InKSe₂ (No. 15) / HSEsol / cell volume per atom 31.3 Å3/atom; vs measured: volume = 31.17 Å³/atom (diffraction)